Simulation summary

- chalcostibite CuSbS2 (Pnma), +2.4% uniaxial strain along [100]: PBEsol calculated band gap 0.51 eV [experiment: unstrained CuSbS2 (Pnma): band gap = 1.4 eV (powder, diffuse reflectance)]
- CuK4P2S8 (P-1, no. 2): MACE-MPA-0+D3(BJ) (machine-learned potential) G_H 8.73 GPa, Young's modulus (Voigt–Reuss–Hill average) 22.57 GPa, Poisson's ratio (Hill) 0.292, speed of sound (longitudinal, polycrystalline) 3.536 km/s, transverse wave speed c_T in a polycrystalline solid 1.915 km/s, elastic Debye temperature θ_D 217.5 K
- MgSe6Zn5 (Pmm2, no. 25): PBEsol bulk modulus B 62 GPa
- sodium hydrosulfide (P21/m, no. 11), lattice parameters set to NaHSe values: AM05 softest optical mode frequency at q = 0 (negative if unstable) 79.72 1/cm